Relaxed structures from a DFT study of Pd on Ti's site in TiO2 (I41/amd)

They can include metastable forms and reference structures, such as a clean host or a free molecule. Learned potentials proposed many of the starting structures, and made any amorphous part.

A periodic cell (O48PdTi23, charge -3, net moment 1 μB), relaxed in HSE06 with forces of up to 0.13 eV/Å left:
72
Lattice="0 0 9.58 -7.5551 7.5551 0 -9.4438 -1.8888 4.79" pbc="T T T"
Ti -7.551 6.612 1.129
Ti -3.796 2.83 1.246
O -5.684 2.866 1.637
O -9.441 6.611 1.592
O -3.866 2.822 3.243
O -7.575 2.863 3.161
O -11.332 6.64 3.173
O -7.54 6.65 3.154
Ti -5.66 -0.945 3.591
O -9.436 0.933 3.626
Ti -9.438 2.743 3.592
Ti -5.665 2.819 3.614
Ti -9.426 6.604 3.581
O -9.441 4.793 3.931
O -5.711 0.927 4.025
O -1.902 0.965 4.005
O -13.209 4.716 4.014
O -5.69 4.728 4.015
O -9.423 -1.086 5.434
O -9.458 2.954 5.445
O -9.441 6.628 5.539
O -5.651 -0.962 5.57
O -13.235 2.838 5.572
O -5.642 2.833 5.588
Ti -9.442 4.697 5.921
Ti -5.638 0.935 6.038
Ti -1.875 0.945 5.987
Ti -13.218 4.716 5.99
Ti -5.659 4.728 5.987
Pd -9.44 0.911 6.362
O -3.749 0.905 6.421
O -15.1 4.7 6.395
O -11.335 4.735 6.4
O -7.549 4.721 6.382
O -11.482 0.937 6.521
O -7.397 0.931 6.524
O -1.86 0.901 7.946
O -9.45 4.64 7.947
O -5.568 0.933 8.031
O -13.22 4.725 7.96
O -5.655 4.682 7.958
Ti -11.26 0.931 8.395
Ti -7.625 0.941 8.398
Ti -3.773 0.939 8.402
Ti -15.122 4.719 8.379
Ti -11.316 4.703 8.381
Ti -7.565 4.705 8.363
O -9.439 0.987 8.651
O -7.549 6.522 8.719
O -7.517 -0.958 8.799
O -11.394 2.844 8.803
O -7.489 2.808 8.804
O -3.721 2.838 8.814
O -11.281 6.593 8.808
O -15.103 4.71 10.346
O -7.564 4.69 10.333
O -11.452 0.948 10.441
O -7.427 0.924 10.445
O -3.806 0.932 10.376
O -11.33 4.721 10.353
Ti -7.553 -0.924 10.777
Ti -11.322 2.807 10.779
Ti -7.558 2.826 10.778
Ti -11.324 6.595 10.777
O -9.422 -0.964 11.113
O -9.454 2.836 11.115
O -5.64 -0.996 11.201
O -13.235 2.877 11.203
O -7.531 -0.998 12.737
O -11.345 2.86 12.738
Ti -9.439 -0.889 13.161
Ti -13.216 2.817 13.172

A periodic cell (O48PdTi23, charge -4), relaxed in HSE06 with forces of up to 0.12 eV/Å left:
72
Lattice="0 0 9.58 -7.5551 7.5551 0 -9.4438 -1.8888 4.79" pbc="T T T"
Ti -7.564 6.673 1.139
Ti -3.746 2.794 1.241
O -5.662 2.813 1.617
O -9.459 6.637 1.591
O -7.544 2.918 3.113
O -3.847 2.997 3.231
O -11.356 6.674 3.154
O -7.567 6.655 3.177
Ti -5.675 -0.923 3.596
O -9.415 0.973 3.644
Ti -9.411 2.793 3.581
Ti -5.658 2.85 3.593
Ti -9.448 6.621 3.584
O -9.579 4.806 3.946
O -5.692 0.964 4.001
O -13.209 4.723 4.013
O -5.722 4.752 4.029
O -1.972 0.934 4.088
O -8.968 3.033 5.411
O -9.37 -1.035 5.487
O -5.661 -0.945 5.562
O -13.223 2.842 5.581
O -5.687 2.853 5.587
O -9.409 6.614 5.57
Ti -9.419 4.716 5.948
Ti -1.88 0.934 6.022
Ti -5.73 0.957 6.037
Pd -10.34 1.705 5.978
Ti -13.213 4.71 5.984
Ti -5.663 4.751 5.993
O -3.755 0.927 6.425
O -15.104 4.711 6.412
O -11.336 4.725 6.387
O -7.508 4.862 6.432
O -7.466 0.906 6.483
O -11.559 0.302 6.592
O -9.444 4.655 7.947
O -1.864 0.926 7.994
O -5.607 0.954 7.998
O -13.216 4.71 7.96
O -5.639 4.68 7.987
Ti -7.65 0.937 8.306
Ti -11.27 0.914 8.368
O -9.449 0.893 8.358
Ti -3.785 0.932 8.372
Ti -15.124 4.741 8.376
Ti -11.316 4.698 8.381
Ti -7.544 4.731 8.386
O -7.511 -0.958 8.798
O -11.348 2.847 8.822
O -7.532 2.813 8.777
O -3.704 2.835 8.818
O -11.284 6.587 8.775
O -7.568 6.554 8.757
O -3.958 0.892 10.32
O -15.071 4.728 10.349
O -11.353 4.731 10.347
O -7.528 4.704 10.337
O -7.504 0.932 10.42
O -11.369 0.95 10.426
Ti -7.533 2.828 10.746
Ti -7.587 -0.907 10.778
Ti -11.307 2.804 10.774
Ti -11.362 6.609 10.769
O -9.425 -0.977 11.141
O -9.441 2.876 11.123
O -5.671 -0.998 11.209
O -13.227 2.852 11.205
O -11.339 2.867 12.732
O -7.54 -0.964 12.76
Ti -9.43 -0.837 13.25
Ti -13.197 2.818 13.176

A periodic cell (O48PdTi23, charge -3, net moment 1 μB), relaxed in HSE06:
72
Lattice="0 0 9.58 -7.5551 7.5551 0 -9.4438 -1.8888 4.79" pbc="T T T"
Ti -7.558 6.668 1.145
Ti -3.816 2.776 1.231
O -5.677 2.797 1.616
O -9.462 6.636 1.589
O -7.549 2.901 3.102
O -11.358 6.671 3.155
O -7.559 6.654 3.165
O -3.876 2.972 3.25
Ti -5.682 -0.93 3.606
Ti -9.387 2.826 3.557
Ti -5.675 2.841 3.624
Ti -9.447 6.622 3.561
O -9.477 1.007 3.753
O -9.552 4.827 3.934
O -5.693 0.952 4.019
O -13.225 4.709 4.025
O -5.731 4.752 4.033
O -1.961 0.94 4.095
O -8.941 3.071 5.392
O -9.374 -1.03 5.51
O -5.633 -0.962 5.575
O -13.16 2.804 5.597
O -5.687 2.853 5.595
O -9.408 6.625 5.575
Ti -5.72 0.949 6.04
Pd -10.185 1.652 6
Ti -13.206 4.707 5.989
Ti -9.39 4.766 5.962
Ti -5.658 4.761 5.993
Ti -1.873 0.937 6.052
O -3.754 0.925 6.435
O -15.089 4.684 6.403
O -11.302 4.673 6.382
O -7.494 4.893 6.438
O -7.468 0.892 6.465
O -11.583 0.378 6.598
O -9.43 4.659 7.946
O -5.623 0.943 8.004
O -1.864 0.919 8.009
O -13.207 4.725 7.955
O -5.629 4.672 7.994
O -9.505 0.974 8.219
Ti -7.669 0.937 8.283
Ti -11.329 0.886 8.42
Ti -3.801 0.915 8.377
Ti -15.124 4.742 8.371
Ti -11.308 4.691 8.376
Ti -7.527 4.744 8.391
O -7.557 -0.946 8.787
O -11.369 2.833 8.813
O -7.532 2.81 8.762
O -3.708 2.821 8.825
O -11.281 6.576 8.775
O -7.552 6.568 8.761
O -3.969 0.882 10.328
O -15.059 4.74 10.344
O -11.353 4.723 10.347
O -7.529 4.699 10.335
O -11.376 0.947 10.433
O -7.534 0.932 10.389
Ti -7.547 2.82 10.719
Ti -7.59 -0.904 10.78
Ti -11.319 2.821 10.779
Ti -11.37 6.603 10.774
O -9.443 2.877 11.121
O -9.429 -0.962 11.169
O -5.683 -1.001 11.216
O -13.22 2.853 11.21
O -11.328 2.88 12.745
O -7.551 -0.933 12.772
Ti -13.192 2.808 13.184
Ti -9.434 -0.829 13.271

A periodic cell (O48PdTi23, charge +4, net moment 4 μB), relaxed in HSE06 with forces of up to 0.11 eV/Å left:
72
Lattice="0 0 9.58 -7.5551 7.5551 0 -9.4438 -1.8888 4.79" pbc="T T T"
Ti -3.847 2.879 1.115
Ti -7.55 6.529 1.245
O -5.701 2.842 1.609
O -9.469 6.532 1.617
O -7.607 2.744 3.187
O -3.826 2.863 3.17
O -7.569 6.59 3.156
O -11.331 6.704 3.192
Ti -9.479 3.041 3.456
Ti -9.464 6.692 3.549
Ti -5.663 -0.959 3.596
Ti -5.748 2.842 3.607
O -5.664 0.946 4.01
O -1.826 0.984 3.979
O -13.201 4.716 3.991
O -5.715 4.717 3.992
O -9.429 1.001 4.088
O -9.48 4.736 4.067
O -13.255 2.846 5.541
O -9.459 -0.997 5.563
O -5.625 -0.959 5.555
O -5.626 2.841 5.553
O -9.436 6.669 5.578
O -9.431 2.836 5.798
Ti -5.598 0.939 5.913
Pd -9.435 0.901 6.009
Ti -1.843 0.983 6.007
Ti -13.257 4.733 5.975
Ti -5.667 4.723 5.958
Ti -9.414 4.932 6.088
O -7.498 0.92 6.406
O -3.739 0.94 6.412
O -11.385 0.956 6.401
O -15.102 4.715 6.406
O -11.316 4.678 6.413
O -7.564 4.66 6.386
O -9.443 0.877 7.922
O -5.664 4.68 7.937
O -5.616 0.91 7.967
O -1.848 0.994 7.985
O -13.218 4.723 7.974
O -9.428 4.812 7.989
Ti -11.532 0.974 8.347
Ti -11.357 4.734 8.297
Ti -7.351 0.886 8.386
Ti -3.699 0.93 8.366
Ti -7.53 4.633 8.38
Ti -15.114 4.71 8.374
O -7.594 -0.949 8.782
O -11.281 2.845 8.821
O -7.615 2.786 8.775
O -3.799 2.825 8.791
O -11.306 6.585 8.839
O -7.508 6.573 8.779
O -7.523 4.694 10.338
O -11.354 0.936 10.352
O -7.54 0.931 10.354
O -3.797 0.968 10.361
O -15.133 4.718 10.351
O -11.38 4.72 10.508
Ti -7.554 -0.972 10.774
Ti -11.376 2.713 10.796
Ti -7.538 2.785 10.75
Ti -11.358 6.751 10.808
O -9.429 -0.956 11.209
O -5.662 -1.019 11.181
O -13.201 2.916 11.172
O -9.473 2.995 11.179
O -7.551 -0.888 12.767
O -11.317 2.696 12.786
Ti -9.395 -1.132 13.172
Ti -13.25 2.855 13.168

A periodic cell (O48PdTi23, charge +4, net moment 4 μB), relaxed in HSE06 with forces of up to 0.13 eV/Å left:
72
Lattice="0 0 9.58 -7.5551 7.5551 0 -9.4438 -1.8888 4.79" pbc="T T T"
Ti -3.873 2.863 1.138
Ti -7.543 6.384 1.303
O -5.706 2.847 1.627
O -9.421 6.687 1.601
O -7.601 2.72 3.201
O -3.815 2.861 3.178
O -7.561 6.481 3.199
O -11.308 6.622 3.166
Ti -5.629 -0.959 3.586
Ti -5.751 2.838 3.602
Ti -9.509 3.028 3.579
Ti -9.451 6.696 3.583
O -5.539 0.949 3.986
O -1.779 0.991 3.985
O -13.196 4.737 4.004
O -5.684 4.698 4.021
O -9.472 4.758 4.008
O -9.506 0.893 4.068
O -5.725 -0.918 5.568
O -5.738 2.809 5.585
O -13.281 2.86 5.564
O -9.486 2.883 5.557
O -9.456 6.649 5.558
O -9.462 -0.954 5.778
Ti -5.439 0.93 5.882
Ti -1.829 0.995 5.946
Pd -9.491 0.991 5.99
Ti -13.223 4.723 5.988
Ti -5.667 4.697 5.997
Ti -9.473 4.818 6.046
O -7.546 0.968 6.196
O -3.697 0.948 6.39
O -11.384 0.984 6.419
O -7.561 4.746 6.419
O -15.137 4.782 6.407
O -11.359 4.782 6.41
O -5.639 0.926 7.915
O -9.393 1.006 7.907
O -1.838 1.019 7.998
O -13.236 4.697 7.967
O -9.452 4.737 7.958
O -5.681 4.692 7.971
Ti -7.558 4.645 8.338
Ti -11.527 1.011 8.396
Ti -3.701 0.952 8.427
Ti -15.097 4.683 8.387
Ti -11.356 4.746 8.385
Ti -7.341 0.909 8.504
O -7.612 -0.946 8.778
O -11.293 2.842 8.788
O -7.627 2.782 8.769
O -3.794 2.841 8.807
O -11.305 6.625 8.795
O -7.54 6.583 8.849
O -11.343 0.961 10.35
O -3.803 0.952 10.347
O -7.473 0.916 10.364
O -7.562 4.642 10.375
O -15.078 4.712 10.357
O -11.336 4.731 10.359
Ti -7.484 -1.018 10.777
Ti -7.604 2.771 10.819
Ti -11.358 2.86 10.777
Ti -11.309 6.612 10.766
O -9.416 -1.034 11.191
O -5.657 -0.971 11.2
O -13.23 2.836 11.197
O -9.462 2.848 11.206
O -7.556 -0.889 12.776
O -11.341 2.789 12.768
Ti -9.41 -1.159 13.05
Ti -13.244 2.86 13.169

A periodic cell (O48PdTi23, charge +4), relaxed in DD-RSH-CAM with forces of up to 0.17 eV/Å left:
72
Lattice="0 0 9.58 -7.5551 7.5551 0 -9.4438 -1.8888 4.79" pbc="T T T"
Ti -3.96 2.862 1.122
Ti -7.562 6.333 1.279
O -5.723 2.836 1.593
O -9.427 6.63 1.649
O -7.592 2.761 3.132
O -3.806 2.83 3.12
O -7.562 6.532 3.199
O -11.321 6.59 3.155
Ti -9.547 2.88 3.538
Ti -5.643 -0.982 3.576
Ti -5.708 2.805 3.606
Ti -9.459 6.658 3.577
O -5.601 0.928 3.981
O -1.866 0.948 3.995
O -13.255 4.716 4.003
O -5.679 4.683 4.023
O -9.618 0.934 4.103
O -9.475 4.664 4.092
O -5.638 -0.961 5.534
O -13.267 2.836 5.542
O -9.39 2.82 5.513
O -5.73 2.782 5.551
O -9.441 6.645 5.573
O -8.338 -0.356 5.946
Ti -5.422 0.913 5.889
Ti -1.835 0.994 5.959
Ti -13.226 4.715 5.987
Ti -5.701 4.687 5.978
Ti -9.475 4.899 6.038
Pd -9.608 1.067 6.094
O -7.587 0.645 6.275
O -3.726 0.937 6.361
O -11.381 1.032 6.409
O -15.127 4.713 6.43
O -11.334 4.712 6.42
O -7.588 4.669 6.395
O -5.722 0.918 7.842
O -1.915 0.999 7.9
O -13.23 4.71 7.947
O -9.476 0.965 7.971
O -9.435 4.795 7.976
O -5.732 4.751 7.96
Ti -7.584 4.456 8.303
Ti -3.749 0.949 8.401
Ti -15.108 4.661 8.378
Ti -11.364 4.753 8.375
Ti -7.47 0.825 8.51
Ti -11.47 1.001 8.468
O -7.602 2.739 8.712
O -7.56 -0.992 8.802
O -11.364 2.848 8.803
O -3.875 2.835 8.78
O -11.347 6.626 8.798
O -7.588 7.147 9.25
O -7.514 0.912 10.345
O -11.389 0.962 10.342
O -3.763 0.963 10.322
O -7.586 4.631 10.265
O -11.331 4.734 10.347
O -15.129 4.683 10.365
Ti -7.469 -1.062 10.799
Ti -7.63 2.748 10.836
Ti -11.414 2.899 10.773
Ti -11.309 6.618 10.764
O -5.635 -0.979 11.17
O -9.432 -0.92 11.17
O -13.272 2.82 11.194
O -9.486 2.809 11.192
O -7.532 -0.894 12.694
O -11.381 2.855 12.725
Ti -9.443 -0.806 13.031
Ti -13.291 2.858 13.158

A periodic cell (O48PdTi23, charge +4), relaxed in DD-RSH-CAM with forces of up to 0.26 eV/Å left:
72
Lattice="0 0 9.58 -7.5551 7.5551 0 -9.4438 -1.8888 4.79" pbc="T T T"
Ti -4.012 2.846 1.132
Ti -7.553 6.335 1.29
O -5.747 2.838 1.616
O -9.435 6.612 1.651
O -3.77 2.838 3.106
O -7.6 2.804 3.163
O -11.333 6.612 3.16
O -7.555 6.576 3.195
Ti -5.64 -0.974 3.588
Ti -5.689 2.794 3.62
Ti -9.535 2.956 3.568
Ti -9.457 6.634 3.573
O -5.604 0.928 3.977
O -1.865 0.966 4.004
O -13.269 4.702 4.027
O -9.463 4.745 4.019
O -5.671 4.675 4.04
O -9.53 0.965 4.052
O -5.627 -0.967 5.537
O -9.642 2.926 5.514
O -13.169 2.801 5.559
O -5.713 2.767 5.556
O -9.441 6.633 5.572
O -7.641 0.656 5.863
Ti -5.42 0.904 5.928
Ti -1.84 0.933 5.935
O -8.135 -0.489 6.035
Pd -9.506 1.102 5.991
Ti -13.224 4.702 5.993
Ti -5.698 4.67 5.992
Ti -9.486 4.827 6.046
O -11.364 0.996 6.282
O -3.72 0.938 6.393
O -7.594 4.596 6.39
O -11.353 4.77 6.445
O -15.105 4.581 6.454
O -5.849 0.889 7.776
O -9.412 1.008 7.93
O -1.919 1.019 7.928
O -13.23 4.721 7.976
O -9.433 4.807 7.965
O -5.74 4.764 7.968
Ti -7.574 4.44 8.298
Ti -3.721 0.958 8.401
Ti -15.1 4.638 8.389
Ti -11.379 4.768 8.383
Ti -11.409 1.003 8.503
Ti -7.566 0.82 8.578
O -7.573 -1.011 8.838
O -7.578 2.743 8.776
O -3.942 2.821 8.772
O -11.351 2.861 8.797
O -11.364 6.647 8.812
O -7.572 7.237 9.317
O -11.371 0.969 10.333
O -3.731 0.977 10.344
O -7.61 4.646 10.259
O -7.561 0.911 10.387
O -15.135 4.659 10.392
O -11.342 4.742 10.357
Ti -7.465 -1.095 10.813
Ti -11.413 2.905 10.777
Ti -11.307 6.619 10.776
Ti -7.662 2.775 10.855
O -9.449 -0.953 11.162
O -5.643 -0.977 11.177
O -13.27 2.8 11.204
O -9.495 2.836 11.198
O -7.539 -0.904 12.707
O -11.389 2.86 12.725
Ti -9.45 -0.784 13.009
Ti -13.265 2.851 13.164

A periodic cell (O48PdTi23, charge +3, net moment 1 μB), relaxed in DD-RSH-CAM with forces of up to 0.14 eV/Å left:
72
Lattice="0 0 9.58 -7.5551 7.5551 0 -9.4438 -1.8888 4.79" pbc="T T T"
Ti -3.859 2.853 1.136
Ti -7.555 6.555 1.274
O -5.698 2.861 1.635
O -9.452 6.609 1.634
O -7.601 2.771 3.188
O -3.822 2.865 3.17
O -11.327 6.634 3.171
O -7.56 6.602 3.168
Ti -5.651 -0.959 3.59
Ti -5.749 2.847 3.603
Ti -9.497 3.056 3.577
Ti -9.46 6.698 3.583
O -9.527 0.951 4.037
O -5.577 0.955 3.995
O -1.82 0.994 3.998
O -13.213 4.733 4.022
O -5.701 4.715 4.033
O -9.45 4.782 4.018
O -9.44 -0.993 5.551
O -5.702 -0.92 5.566
O -13.248 2.849 5.552
O -5.707 2.818 5.568
O -9.48 2.894 5.551
O -9.432 6.652 5.559
Ti -5.437 0.939 5.887
Pd -9.508 0.956 5.96
Ti -1.799 0.979 5.972
Ti -13.23 4.72 5.994
Ti -5.672 4.717 6.001
Ti -9.46 4.801 6.057
O -7.547 0.949 6.185
O -11.388 0.954 6.421
O -3.702 0.951 6.402
O -15.111 4.71 6.433
O -7.556 4.731 6.431
O -11.349 4.776 6.426
O -5.639 0.934 7.909
O -9.397 0.952 7.886
O -1.846 0.978 7.979
O -13.228 4.713 7.97
O -9.446 4.724 7.957
O -5.67 4.684 7.966
Ti -3.693 0.936 8.423
Ti -11.535 0.993 8.401
Ti -7.55 4.649 8.366
Ti -15.099 4.694 8.381
Ti -11.352 4.741 8.384
Ti -7.331 0.908 8.53
O -7.587 -0.932 8.793
O -11.297 2.83 8.791
O -7.615 2.785 8.789
O -3.777 2.834 8.812
O -11.304 6.617 8.809
O -7.537 6.554 8.806
O -3.81 0.944 10.339
O -11.35 0.963 10.339
O -11.355 4.722 10.345
O -7.458 0.934 10.363
O -15.099 4.722 10.355
O -7.563 4.692 10.353
Ti -7.524 -0.999 10.803
Ti -7.596 2.849 10.8
Ti -11.353 2.851 10.771
Ti -11.327 6.601 10.78
O -9.416 -0.955 11.212
O -5.667 -0.975 11.22
O -13.227 2.839 11.21
O -9.458 2.868 11.21
O -7.563 -0.909 12.768
O -11.331 2.823 12.756
Ti -9.417 -1.158 13.171
Ti -13.239 2.856 13.172

A periodic cell (O48PdTi23, charge +2, net moment 2 μB), relaxed in DD-RSH-CAM with forces of up to 0.19 eV/Å left:
72
Lattice="0 0 9.58 -7.5551 7.5551 0 -9.4438 -1.8888 4.79" pbc="T T T"
Ti -3.835 2.848 1.132
Ti -7.56 6.585 1.241
O -5.686 2.866 1.623
O -9.453 6.591 1.631
O -7.579 2.816 3.169
O -3.82 2.851 3.174
O -11.326 6.607 3.171
O -7.56 6.587 3.167
Ti -5.658 -0.965 3.584
Ti -9.494 2.882 3.616
Ti -5.747 2.854 3.588
Ti -9.452 6.614 3.59
O -5.583 0.95 3.987
O -1.829 0.965 3.998
O -13.219 4.729 4.023
O -9.449 4.717 4.035
O -5.685 4.72 4.032
O -9.515 0.944 4.066
O -13.24 2.846 5.547
O -9.453 -0.982 5.592
O -5.708 -0.924 5.56
O -5.717 2.817 5.564
O -9.482 2.875 5.589
O -9.422 6.63 5.552
Ti -5.442 0.939 5.879
Pd -9.498 0.951 5.978
Ti -1.796 0.958 5.962
Ti -13.23 4.718 5.995
Ti -5.676 4.713 6
Ti -9.455 4.766 6.026
O -7.546 0.95 6.195
O -11.39 0.945 6.43
O -3.712 0.941 6.384
O -15.112 4.709 6.431
O -7.558 4.743 6.431
O -11.349 4.771 6.422
O -5.641 0.936 7.899
O -9.388 0.949 7.957
O -1.871 0.917 7.957
O -13.229 4.708 7.967
O -9.448 4.733 7.958
O -5.674 4.704 7.963
Ti -3.697 0.917 8.414
Ti -11.529 0.959 8.403
Ti -15.108 4.706 8.376
Ti -11.344 4.72 8.378
Ti -7.561 4.726 8.375
Ti -7.336 0.934 8.544
O -7.59 -0.928 8.792
O -11.294 2.817 8.788
O -7.602 2.804 8.791
O -3.773 2.83 8.807
O -11.326 6.604 8.811
O -7.543 6.609 8.824
O -11.374 0.947 10.34
O -3.801 0.934 10.332
O -11.341 4.706 10.342
O -7.437 0.94 10.367
O -15.113 4.725 10.356
O -7.574 4.706 10.351
Ti -7.533 -1.003 10.808
Ti -11.342 2.837 10.777
Ti -7.593 2.87 10.793
Ti -11.325 6.589 10.781
O -5.663 -0.979 11.211
O -9.42 -0.897 11.22
O -13.235 2.829 11.2
O -9.453 2.8 11.217
O -11.345 2.854 12.738
O -7.553 -0.94 12.751
Ti -9.428 -0.987 13.21
Ti -13.234 2.853 13.164

A periodic cell (O48PdTi23, charge +1, net moment 1 μB), relaxed in DD-RSH-CAM with forces of up to 0.23 eV/Å left:
72
Lattice="0 0 9.58 -7.5551 7.5551 0 -9.4438 -1.8888 4.79" pbc="T T T"
Ti -3.817 2.827 1.136
Ti -7.551 6.567 1.242
O -5.682 2.835 1.621
O -9.448 6.576 1.641
O -7.576 2.827 3.172
O -3.83 2.83 3.172
O -11.328 6.611 3.174
O -7.556 6.589 3.177
Ti -5.659 -0.965 3.592
Ti -5.743 2.85 3.601
Ti -9.471 2.858 3.628
Ti -9.451 6.608 3.596
O -5.664 0.944 4.017
O -1.847 0.956 4.005
O -13.211 4.715 4.018
O -9.447 4.709 4.044
O -5.681 4.726 4.024
O -9.438 0.937 4.088
O -5.648 -0.956 5.547
O -13.238 2.83 5.55
O -9.437 -0.999 5.6
O -5.658 2.839 5.55
O -9.447 2.871 5.6
O -9.431 6.622 5.561
Ti -5.617 0.936 5.927
Pd -9.438 0.937 6.017
Ti -1.857 0.951 5.988
Ti -13.214 4.713 5.992
Ti -5.66 4.722 5.993
Ti -9.437 4.752 6.032
O -11.389 0.935 6.427
O -7.487 0.942 6.429
O -3.751 0.933 6.413
O -15.098 4.702 6.431
O -11.334 4.737 6.43
O -7.541 4.75 6.431
O -9.441 0.936 7.977
O -5.605 0.924 7.967
O -1.861 0.927 7.962
O -13.217 4.71 7.968
O -9.435 4.719 7.969
O -5.663 4.699 7.962
Ti -11.527 0.946 8.397
Ti -7.353 0.93 8.401
Ti -3.695 0.917 8.391
Ti -15.101 4.716 8.382
Ti -11.335 4.715 8.384
Ti -7.543 4.713 8.388
O -7.575 -0.932 8.794
O -11.296 2.805 8.795
O -7.577 2.808 8.795
O -3.762 2.821 8.805
O -11.301 6.593 8.815
O -7.536 6.61 8.83
O -11.384 0.938 10.347
O -7.503 0.936 10.347
O -3.784 0.923 10.34
O -15.106 4.73 10.349
O -11.335 4.699 10.347
O -7.565 4.695 10.351
Ti -7.543 -0.959 10.788
Ti -11.329 2.828 10.787
Ti -7.574 2.812 10.778
Ti -11.327 6.595 10.781
O -5.659 -0.962 11.206
O -9.429 -0.913 11.228
O -13.218 2.846 11.208
O -9.449 2.798 11.226
O -7.545 -0.96 12.751
O -11.333 2.824 12.75
Ti -9.411 -0.984 13.206
Ti -13.223 2.843 13.169

A periodic cell (O48PdTi23), relaxed in DD-RSH-CAM with forces of up to 0.14 eV/Å left:
72
Lattice="0 0 9.58 -7.5551 7.5551 0 -9.4438 -1.8888 4.79" pbc="T T T"
Ti -3.791 2.824 1.172
Ti -7.555 6.591 1.238
O -5.672 2.831 1.626
O -9.453 6.597 1.643
O -7.547 2.832 3.174
O -3.771 2.83 3.16
O -11.332 6.597 3.174
O -7.552 6.598 3.174
Ti -5.669 -0.96 3.597
Ti -9.437 2.85 3.621
Ti -5.663 2.845 3.595
Ti -9.457 6.61 3.605
O -9.439 0.936 4.032
O -5.654 0.939 4.022
O -1.895 0.933 4.024
O -13.213 4.713 4.023
O -9.439 4.712 4.036
O -5.66 4.719 4.025
O -9.436 -0.995 5.597
O -5.659 -0.955 5.556
O -13.226 2.831 5.556
O -5.643 2.839 5.555
O -9.45 2.869 5.598
O -9.435 6.612 5.571
Pd -9.439 0.938 5.996
Ti -5.647 0.938 5.961
Ti -1.877 0.944 5.996
Ti -13.218 4.715 5.993
Ti -9.438 4.729 6.026
Ti -5.662 4.716 5.994
O -11.372 0.927 6.393
O -3.767 0.939 6.418
O -7.506 0.953 6.395
O -15.101 4.7 6.434
O -11.336 4.736 6.434
O -7.541 4.732 6.432
O -9.438 0.938 7.963
O -5.66 0.925 7.953
O -1.884 0.923 7.962
O -13.215 4.712 7.968
O -9.434 4.708 7.964
O -5.654 4.712 7.963
Ti -11.349 0.936 8.37
Ti -7.524 0.936 8.368
Ti -3.77 0.92 8.384
Ti -15.096 4.722 8.393
Ti -11.335 4.706 8.393
Ti -7.532 4.708 8.396
O -7.541 -0.952 8.812
O -11.333 2.824 8.814
O -7.53 2.827 8.815
O -3.771 2.82 8.811
O -11.321 6.595 8.815
O -7.545 6.604 8.824
O -11.329 0.938 10.341
O -7.558 0.937 10.34
O -3.8 0.928 10.346
O -15.109 4.722 10.357
O -11.331 4.711 10.358
O -7.562 4.71 10.361
Ti -7.553 -0.949 10.783
Ti -11.328 2.825 10.784
Ti -7.557 2.82 10.782
Ti -11.331 6.604 10.782
O -9.439 -0.942 11.23
O -5.668 -0.949 11.211
O -13.214 2.834 11.211
O -9.441 2.825 11.232
O -7.547 -0.964 12.752
O -11.328 2.829 12.752
Ti -9.437 -0.978 13.201
Ti -13.206 2.833 13.176

A periodic cell (O48PdTi23, charge -1, net moment 1 μB), relaxed in DD-RSH-CAM:
72
Lattice="0 0 9.58 -7.5551 7.5551 0 -9.4438 -1.8888 4.79" pbc="T T T"
Ti -3.805 2.825 1.203
Ti -7.551 6.571 1.204
O -5.696 2.82 1.648
O -9.452 6.588 1.627
O -7.573 2.834 3.181
O -3.825 2.838 3.211
O -11.337 6.623 3.169
O -7.551 6.618 3.165
Ti -5.666 -0.95 3.601
Ti -5.683 2.833 3.611
Ti -9.445 2.86 3.629
Ti -9.445 6.626 3.587
O -9.439 0.936 4.029
O -5.673 0.937 4.034
O -1.896 0.96 4.017
O -13.213 4.715 4.023
O -5.682 4.724 4.03
O -9.448 4.766 3.985
O -9.433 -1.096 5.528
O -9.45 2.97 5.529
O -9.43 6.639 5.549
O -5.645 -0.961 5.56
O -13.241 2.835 5.561
O -5.644 2.839 5.57
Pd -9.439 0.937 5.999
Ti -5.63 0.938 5.994
Ti -1.866 0.955 5.994
Ti -13.216 4.714 5.995
Ti -9.438 4.747 5.995
Ti -5.656 4.72 5.995
O -3.739 0.949 6.438
O -15.095 4.69 6.429
O -11.338 4.748 6.429
O -7.537 4.739 6.417
O -11.467 0.937 6.458
O -7.41 0.942 6.46
O -9.438 0.937 7.966
O -5.61 0.918 8.002
O -1.863 0.922 7.969
O -13.216 4.711 7.967
O -9.44 4.693 7.955
O -5.653 4.686 7.958
Ti -11.362 0.943 8.36
Ti -7.515 0.931 8.362
Ti -3.752 0.931 8.401
Ti -15.107 4.719 8.387
Ti -11.327 4.71 8.387
Ti -7.546 4.693 8.376
O -7.535 -0.957 8.813
O -11.335 2.831 8.813
O -7.532 2.804 8.81
O -3.754 2.826 8.823
O -11.298 6.595 8.821
O -7.536 6.552 8.774
O -7.565 4.679 10.339
O -11.329 0.948 10.36
O -7.557 0.927 10.361
O -3.799 0.924 10.36
O -15.103 4.719 10.356
O -11.339 4.711 10.356
Ti -7.555 -0.947 10.785
Ti -11.323 2.821 10.785
Ti -7.568 2.808 10.785
Ti -11.333 6.598 10.785
O -5.665 -0.955 11.213
O -9.429 -0.942 11.207
O -13.213 2.838 11.213
O -9.449 2.824 11.208
O -7.545 -0.966 12.754
O -11.334 2.832 12.754
Ti -9.433 -0.987 13.207
Ti -13.213 2.825 13.181
